{"compound": "rock-salt SnAs", "space_group": "Fm-3m", "method": "PBEsol", "heat of formation [eV/atom]": -0.10}
{"compound": "Ga3InN4", "space_group": "Cm", "method": "r2SCAN+D3(BJ)", "remark": "doubtful: it includes the strain energy of another functional's geometry", "heat of formation [eV/atom]": -0.49}
{"compound": "3R-MoS2", "method": "PBE", "remark": "doubtful: it includes the strain energy of another functional's geometry", "heat of formation [eV/atom]": -0.86, "measured": "MoS2 (hexagonal, P63/mmc): formation enthalpy = -0.9525 eV/atom (298 K)"}
{"compound": "TaSi3C2Ge2", "space_group": "P3m1", "method": "PET-MAD-S 1.6 (machine-learned potential)", "heat of formation [eV/atom]": 0.21}
{"compound": "In4TeSeS2", "space_group": "Pm", "method": "MACE-MPA-0 (machine-learned potential)", "remark": "doubtful: it relaxed to a cell whose proportions differ from the given one's by over 8%", "heat of formation [eV/atom]": -0.42}
{"compound": "KGaF4", "space_group": "I-4m2", "method": "PBE", "heat of formation [eV/atom]": -2.62}
{"compound": "Sr2HfZrO6", "space_group": "P4/mbm", "method": "PBEsol", "heat of formation [eV/atom]": -3.39}
{"compound": "Hg5STe4", "space_group": "I4/mmm", "method": "PBE", "heat of formation [eV/atom]": 0.01}
{"compound": "BaCaTi2O6", "space_group": "Pm", "method": "PBEsol", "heat of formation [eV/atom]": -3.20}
{"compound": "Y2PdInSn4", "space_group": "P4/mmm", "method": "PBE", "heat of formation [eV/atom]": -0.53}
{"compound": "Sc2Ge2Te5", "space_group": "P-3m1", "method": "rev-vdW-DF2", "heat of formation [eV/atom]": -0.70}
{"compound": "Pd2Ni6Ge7Si", "space_group": "Pm", "method": "AM05", "remark": "doubtful: it includes the strain energy of another functional's geometry", "heat of formation [eV/atom]": -0.42}
{"compound": "TiPd2Mg", "space_group": "P4/mmm", "method": "PBE", "heat of formation [eV/atom]": -0.62}
{"compound": "Mg2Cd3O5", "space_group": "Imm2", "method": "r²SCAN", "heat of formation [eV/atom]": -1.85}
{"compound": "YPdCd", "space_group": "F-43m", "method": "PET-MAD-S 1.6 (machine-learned potential)", "heat of formation [eV/atom]": -0.56}
{"compound": "KZnLuH6", "space_group": "P3m1", "method": "PBEsol", "heat of formation [eV/atom]": -0.17}
{"compound": "Zn2SSe", "space_group": "R-3m", "method": "r²SCAN", "heat of formation [eV/atom]": -0.58}
{"compound": "Ga2Se2Te", "space_group": "R3m", "method": "LDA", "remark": "doubtful: it includes the strain energy of another functional's geometry", "heat of formation [eV/atom]": -0.36}
{"compound": "β-Mg2Si", "method": "vdW-DF-cx", "heat of formation [eV/atom]": -0.16, "measured": "formation enthalpy = -67 kJ/mol"}
{"compound": "CsCuO", "space_group": "Cmcm", "method": "MACE-MPA-0+D3(BJ) (machine-learned potential)", "heat of formation [eV/atom]": -1.03}
{"compound": "Sn3MgO4", "space_group": "P4mm", "method": "MACE-MPA-0 (machine-learned potential)", "remark": "doubtful: it includes the strain energy of another functional's geometry", "heat of formation [eV/atom]": -1.64}
{"compound": "Mg2SbBr", "space_group": "R3m", "method": "SevenNet-0+D3(BJ) (machine-learned potential)", "remark": "doubtful: it relaxed to a cell whose proportions differ from the given one's by over 8%", "heat of formation [eV/atom]": -0.67}
{"compound": "TiCoBi", "space_group": "F-43m", "method": "PBEsol", "heat of formation [eV/atom]": -0.36}
{"compound": "CsCu3HfSe4", "space_group": "P-43m", "method": "MACE-MPA-0 (machine-learned potential)", "heat of formation [eV/atom]": -0.57}
{"compound": "GeSi2O6", "space_group": "C2", "method": "LDA", "heat of formation [eV/atom]": -2.73}
{"compound": "NiFe", "space_group": "Fd-3m", "method": "SevenNet-0 (machine-learned potential)", "heat of formation [eV/atom]": -0.02}
{"compound": "Ga6AlSb7", "space_group": "Cm", "method": "PET-OMat-S (machine-learned potential)", "heat of formation [eV/atom]": -0.14}
{"compound": "WCoSi", "space_group": "Pnma", "method": "LAK", "remark": "doubtful: it includes the strain energy of another functional's geometry", "heat of formation [eV/atom]": -0.15}
{"compound": "NiPt", "space_group": "Pm-3m", "method": "LAK", "remark": "doubtful: it includes the strain energy of another functional's geometry", "heat of formation [eV/atom]": 0.00, "measured": "NiPt (P4/mmm): formation enthalpy = -19 kJ/mol (298 K, calorimetry)"}
{"compound": "SiGe7", "space_group": "Amm2", "method": "MS2", "remark": "doubtful: it includes the strain energy of another functional's geometry", "heat of formation [eV/atom]": 0.11}
{"compound": "FeAl2", "space_group": "Pmmm", "method": "MACE-MPA-0 (machine-learned potential)", "heat of formation [eV/atom]": -0.31, "measured": "FeAl2 (P-1): formation enthalpy = -81.46 kJ/mol (298 K)"}
{"compound": "MgYGaSnN4", "space_group": "Pm", "method": "PBE", "remark": "doubtful: it includes the strain energy of another functional's geometry", "heat of formation [eV/atom]": -0.55}